Calculated properties

| Crystal | Space group | Case | lab value | Theory | Remark | Result |
|---|---|---|---|---|---|---|
| inverse spinel Fe2NiO4 | Imma, orthorhombic | V_O^0 center (next to 2 Fe and 2 Ni), 28-atom cell | - | HSE12s | - | calculated HOMO-LUMO gap 1.313 eV; total spin moment per cell 46 μ_B; largest on-site spin moment 4.314 μ_B |
| orthorhombic BaSi2 | Pnma, orthorhombic | - | a = 8.92, b = 6.75, c = 11.57 Å (diffraction, on the paper's own axes) | r2SCAN | - | lattice parameter a 9.048 Å; length of lattice vector b 6.751 Å; length of lattice vector c 11.60 Å |
| hexagonal Sn3Y2La3 | P63/mcm, hexagonal | Y_Sn^0 center, 32-atom cell | - | LDA | - | density of electronic states g(E) within roughly 0.4 eV on either side of the Fermi level 1.028 states/eV per atom |
| tetragonal AlZn4Pd5(110) slab | P4/mmm, tetragonal | 6.6 Å film | - | HSE12s | doubtful: it includes the strain energy of another functional's geometry | γ_surf 1.2 J/m^2 |
| tetragonal In2CuAgSe4 | I-42m, tetragonal | - | - | HSE06 | - | electron effective mass 0.07 mₑ |
| Mg5Pd4Ni | P4/mmm | Co substituting for Pd (next to 8 Mg, 1 Ni and 5 Pd), 1 in 16 | - | r2SCAN | - | lattice parameter a 3.149 Å; length of lattice vector c 15.30 Å; mean dopant–neighbour distance over the 14 closest atoms 2.856 Å; ΔV_atom/V_atom -0.766 % |
| hexagonal MoNb2N3 | P-6m2, hexagonal | O_N center (site 2 of 3), 1 in 24 | - | r2SCAN+SOC | - | density of electronic states g(E) within roughly 0.4 eV on either side of the Fermi level 0.434 states/eV per atom |
| Sc6O5 | C2/m | - | - | mTASK | - | density of electronic states g(E) within roughly 0.4 eV on either side of the Fermi level 0.457 states/eV per atom |
| orthorhombic PdZrSb | Pnma, orthorhombic | - | - | mBEEF | doubtful: it includes the strain energy of another functional's geometry | E_f -0.9 eV/atom |
| cubic Co7V | Fm-3m, cubic | Mn_V center, 1 in 4 | - | r2SCAN+rVV10 | doubtful | density of electronic states g(E) within roughly 0.4 eV on either side of the Fermi level 0.726 states/eV per atom; spin polarisation of the electronic states near the Fermi level -56.74 %; total spin moment per cell 46.04 μ_B; largest on-site spin moment 3.563 μ_B |
| tetragonal Ni2PtSc3 | P4/mmm, tetragonal | - | - | PBEsol | - | density of electronic states g(E) within roughly 0.2 eV on either side of the Fermi level 0.606 states/eV per atom |
| trigonal Ni2YCaAs2 | P-3m1, trigonal | V_Ca^0 center, 24-atom cell | - | PBEsol | - | density of electronic states g(E) within roughly 0.4 eV on either side of the Fermi level 0.711 states/eV per atom |
| triclinic Pt5S2Se6Te2 | P1, triclinic | Sb_Te center (site 1 of 2), 1 in 4 | - | HSE06+D3(BJ) | - | density of electronic states g(E) within roughly 0.4 eV on either side of the Fermi level 0.138 states/eV per atom |
| cubic OsCo3V4 | Im-3m, cubic | - | - | LDA | - | density of electronic states g(E) within roughly 0.4 eV on either side of the Fermi level 1.312 states/eV per atom; spin polarisation of the electronic states near the Fermi level 15.99 %; VRH shear modulus G 70.12 GPa; Hill Young's modulus E_H 193.2 GPa; highest Gamma-point phonon wavenumber of the calculated cell 317.4 cm^-1; largest on-site spin moment 1.170 μ_B |
| SrCu2AsSb | P4/nmm | (100) surface, 6.6 Å film | - | r2SCAN+SOC | - | calculated energy band gap 0.0 eV |
| monoclinic Ga2In3As2Sb3 | C2, monoclinic | Se_As center (next to 4 In), 1 in 6 | - | r2SCAN | - | calculated HOMO-LUMO gap 0.000 eV |
| hexagonal Zn3Cu2PtHf3 | P-62m, hexagonal | - | - | HSE06 | - | calculated energy band gap 0.0 eV |
| monoclinic SbTe5 | P2/m, monoclinic | Sn_Sb center, 1 in 4 | - | optB88-vdW | doubtful: it includes the strain energy of another functional's geometry | energy of substitution -0.3 eV |
| trigonal In2CaGe2 | P-3m1, trigonal | - | - | r2SCAN+SOC | doubtful: the k-mesh, or the interpolation on it, may be too coarse | density of electronic states g(E) within roughly 0.4 eV on either side of the Fermi level 0.114 states/eV per atom |
| PbFCl-type CaHCl | - | V_Cl^0 center, 48-atom cell, from the pure elements | - | PET-OMat-S+D3(BJ) (machine-learned potential) | - | E_form 4.5 eV |
| hexagonal SnIn5Sr3Ba2 | P-6m2, hexagonal | V_Sr^0 center (14-fold site), 33-atom cell | - | N12 | - | density of electronic states g(E) within roughly 0.4 eV on either side of the Fermi level 0.495 states/eV per atom |
| monoclinic Mo2V9 | C2/m, monoclinic | Zr_V center (site 3 of 5), 5.56% Zr | - | HSE06 | - | density of electronic states g(E) within roughly 0.4 eV on either side of the Fermi level 0.899 states/eV per atom |
| monoclinic MgAs2P2 | P21/c, monoclinic | - | - | WC | - | energy relative to the composition-weighted average of MgP4 and MgAs4 in their P21/c forms 35.84 meV atom⁻¹; median of the optical transition energies 3.630 eV |
| tetragonal PdMnSrAs2(100) slab | I-4m2, tetragonal | 6.2 Å film | - | HSE06 | doubtful: it includes the strain energy of another functional's geometry | γ_surf 1.2 J/m^2 |
| orthorhombic BiCa2KO5 | Immm, orthorhombic | - | - | PBEsol | doubtful | hole conductivity effective mass (directional harmonic mean) 2.158 mₑ |
| orthorhombic Ti2HfSiO8 | Imm2, orthorhombic | V_Ti^0 center (site 2 of 2), 48-atom cell | - | PBEsol | doubtful: the moment doesn't fit the electron count, so bands are partly filled on this k-mesh | total spin moment per cell 2.824 μ_B; largest on-site spin moment 0.416 μ_B |
| tetragonal ZnSr2Ba | P4mm, tetragonal | V_Zn^0 center, 32-atom cell, from the pure elements | - | optB88-vdW | doubtful: it includes the strain energy of another functional's geometry | E_form 0.9 eV |
| Al | - | (10-11) slab, about 11 Å thick, with In for the outermost Al | - | optB86b-vdW | - | work function Φ 4.1 eV |
| monoclinic SO3 | P21/c, monoclinic | Si_S center, 1 in 8 | - | r2SCAN-L | - | total spin moment per cell 2 μ_B; largest on-site spin moment 0.749 μ_B |
| MoNiAu2 | P4mm | - | - | r2SCAN+rVV10 | - | density of electronic states g(E) within roughly 0.2 eV on either side of the Fermi level 0.668 states/eV per atom; average Fermi velocity 4.055 10⁵ m/s |
| rhombohedral NiCu3PtNb | R3m, rhombohedral | - | - | PBEsol | - | average volume per atom 13 Å^3/atom |
| triclinic Ag2Co3Rh | P1, triclinic | - | - | HSE12s | - | calculated energy band gap 0.0 eV |